Computed values

- zinc-blende cadmium(II) selenide (F4̄3m): Stillinger-Weber (force field) shear modulus (VRH average) 31.25 GPa, Young's modulus (Voigt–Reuss–Hill average) 78.48 GPa, energy difference ΔE with respect to the wurtzite phase 0.00 meV/atom [measured: CdSe (F-43m): Young's modulus 53 GPa (film, on GaSb (211)B substrate, nanoindentation); CdSe (P63mc): shear modulus 15.3 GPa]
- GaAlAsSb (P3m1): SevenNet-0 (machine-learned potential) shear modulus (VRH average) 21.20 GPa, Young's modulus (Voigt–Reuss–Hill average) 55.88 GPa, C11 75.77 GPa, C12 38.42 GPa, C13 33.47 GPa, C33 99.64 GPa
- B₂Al₂N₃P (Pmm2): PET-OMAD-S (machine-learned potential) (remark: doubtful: the cell is unstable against strain in DFT) shear modulus (VRH average) 93.82 GPa, Young's modulus (Voigt–Reuss–Hill average) 243.3 GPa
- W₃Hf₂Si₁₀ (C2/m): PET-OMat-S (machine-learned potential) shear modulus (VRH average) 107.8 GPa, Young's modulus (Voigt–Reuss–Hill average) 267.3 GPa, ν (Hill average) 0.240, polycrystalline longitudinal sound velocity 5.917 km/s, isotropic aggregate VS 3.459 km/s, Debye temperature from elastic wave velocities 467.0 K
- Cd₅HgSe₂Te₄ (P3m1): PBE (remark: doubtful) shear modulus (VRH average) 11.18 GPa, Young's modulus (Voigt–Reuss–Hill average) 30.49 GPa, C11 51.79 GPa, C12 34.67 GPa, C13 24.72 GPa, C33 64.63 GPa
- 2H-tungsten(IV) telluride: rVV10 shear modulus (VRH average) 28.95 GPa, Young's modulus (Voigt–Reuss–Hill average) 70.25 GPa, C11 121.5 GPa, C12 25.98 GPa, C13 14.20 GPa [measured: WTe2 (Pmn21): Young's modulus 149.1 GPa (monolayer)]
- HfSiSe (P4/nmm): PET-MAD-S 1.6+D3(BJ) (machine-learned potential) shear modulus (VRH average) 73.57 GPa, Young's modulus (Voigt–Reuss–Hill average) 177.7 GPa, C11 227.9 GPa, C12 71.13 GPa, C13 72.38 GPa, C33 100.5 GPa
- Pb₂Ge₂SeTe₃ (Pmmm): MACE-MPA-0 (machine-learned potential) shear modulus (VRH average) 24.28 GPa, Young's modulus (Voigt–Reuss–Hill average) 61.72 GPa, ν (Hill average) 0.271, polycrystalline longitudinal sound velocity 3.326 km/s, isotropic aggregate VS 1.865 km/s, Debye temperature from elastic wave velocities 198.1 K
- RuAl₂B₆ (R3̄m): MACE-MPA-0 (machine-learned potential) shear modulus (VRH average) 48.95 GPa, Young's modulus (Voigt–Reuss–Hill average) 137.3 GPa, C11 434.9 GPa, C12 241.3 GPa, C13 161.6 GPa, C33 250.9 GPa
- BiRuAl2O6 (R3): PET-OMat-S (machine-learned potential) shear modulus (VRH average) 74.11 GPa, Young's modulus (Voigt–Reuss–Hill average) 193.1 GPa, C11 305.9 GPa, C12 140.8 GPa, C13 91.04 GPa, C33 236.8 GPa
- SrMgO2 (Pnma): MACE-MPA-0 (machine-learned potential) shear modulus (VRH average) 48.52 GPa, Young's modulus (Voigt–Reuss–Hill average) 120.5 GPa, maximum zone-centre phonon frequency ω_max of the modelled cell 635.5 1/cm, ν (Hill average) 0.242, polycrystalline longitudinal sound velocity 5.840 km/s, isotropic aggregate VS 3.407 km/s
- Mg₃PdCo₈ (P4̄m2): SevenNet-l3i5 (machine-learned potential) shear modulus (VRH average) 52.21 GPa, Young's modulus (Voigt–Reuss–Hill average) 138.8 GPa, C11 214.2 GPa, C12 82.27 GPa, C13 110.3 GPa, C33 184.1 GPa
- ZB indium monophosphide: LDA shear modulus (VRH average) 33.51 GPa, Young's modulus (Voigt–Reuss–Hill average) 86.61 GPa, C11 98.40 GPa, C12 55.12 GPa, C44 44.92 GPa [measured: shear modulus 34 GPa, Young's modulus 89 GPa, C11 102.2 GPa (zinc-blende, single crystal, 298 K, average of three measurements, ultrasound velocity), C12 58 GPa (cubic, single crystal, 298 K), C44 46 GPa (cubic ZnS structure)]
- wurtzite indium mononitride (P6₃mc): PBEsol (remark: doubtful) shear modulus (VRH average) 52.36 GPa, Young's modulus (Voigt–Reuss–Hill average) 139.1 GPa, C11 211.9 GPa, C12 108.4 GPa, C13 88.49 GPa, C33 221.4 GPa [measured: C12 104 GPa (298 K); InN (P63mc): C11 225 GPa (film, grazing-incidence inelastic x-ray scattering), C13 108 GPa (film, grazing-incidence inelastic x-ray scattering), C33 265 GPa (film, grazing-incidence inelastic x-ray scattering)]
- SrCaSn₂O₆ (P4/mmm): r2SCAN shear modulus (VRH average) 97.11 GPa, Young's modulus (Voigt–Reuss–Hill average) 244.6 GPa, C11 328.8 GPa, C12 90.68 GPa, C13 88.32 GPa
- antiperovskite Fe₃GaC: MACE-MPA-0 (machine-learned potential) shear modulus (VRH average) 105.4 GPa, Young's modulus (Voigt–Reuss–Hill average) 273.1 GPa, C11 402.5 GPa, C12 132.2 GPa, C44 89.21 GPa, ν (Hill average) 0.295
- NaHgP (P4/nmm): MACE-MPA-0 (machine-learned potential) shear modulus (VRH average) 5.11 GPa, Young's modulus (Voigt–Reuss–Hill average) 14.70 GPa, C11 40.35 GPa, C12 37.95 GPa, C13 36.30 GPa, C33 62.05 GPa
- TaNb₂C₃ (I4/mmm): PET-OMAD-S (machine-learned potential) shear modulus (VRH average) 146.7 GPa, Young's modulus (Voigt–Reuss–Hill average) 375.9 GPa, C11 467.9 GPa, C12 255.9 GPa, C13 141.2 GPa, C33 571.3 GPa
- Zr₆AgGa₂ (P6̄2m): SevenNet-0 (machine-learned potential) shear modulus (VRH average) 11.13 GPa, Young's modulus (Voigt–Reuss–Hill average) 32.21 GPa, C11 113.5 GPa, C12 95.84 GPa, C13 96.46 GPa, C33 104.2 GPa
- MnFe₃ (C2/m): MEAM (force field) (remark: doubtful) shear modulus (VRH average) 41.44 GPa, Young's modulus (Voigt–Reuss–Hill average) 114.6 GPa, ν (Hill average) 0.383, polycrystalline longitudinal sound velocity 5.306 km/s, isotropic aggregate VS 2.313 km/s, Debye temperature from elastic wave velocities 340.4 K
- WNbMo2 (Fm-3m): r2SCAN shear modulus (VRH average) 114.3 GPa, Young's modulus (Voigt–Reuss–Hill average) 299.1 GPa, C11 470.0 GPa, C12 155.2 GPa, C44 92.04 GPa, ν (Hill average) 0.308
- CdPbSi₂O₇ (C2): MACE-MPA-0 (machine-learned potential) shear modulus (VRH average) 48.40 GPa, Young's modulus (Voigt–Reuss–Hill average) 127.8 GPa
- Ga₃BP₄ (R3m): MACE-MPA-0+D3(BJ) (machine-learned potential) shear modulus (VRH average) 42.50 GPa, Young's modulus (Voigt–Reuss–Hill average) 111.0 GPa, C11 152.1 GPa, C12 69.08 GPa, C13 56.48 GPa, C33 190.2 GPa
- Mo₂ZrN₃ (P6̄m2): PET-MAD-S 1.6 (machine-learned potential) shear modulus (VRH average) 140.9 GPa, Young's modulus (Voigt–Reuss–Hill average) 357.6 GPa, ΔE relative to the P3̄m1 configuration 3.101 meV/atom